First-principles data

Compound & Symmetry & Functional & Volume [Å³/atom] & measured \\
\hline
Ag$_{4}$Al$_{3}$GaTe$_{8}$ & P1, no. 1 & r²SCAN & 30.1 & - \\
KAuSe$_{2}$ & P4/mbm, no. 127 & r²SCAN & 27.9 & volume = 27.16 Å³/atom (diffraction) \\
W$_{2}$BC$_{2}$ & Imm2, no. 44 & PET-MAD-S 1.6 (machine-learned potential) & 9.3 & - \\
FeB & Pnma & PET-OMat-S (machine-learned potential) & 8.0 & volume = 8.23 Å³/atom (300 K, diffraction) \\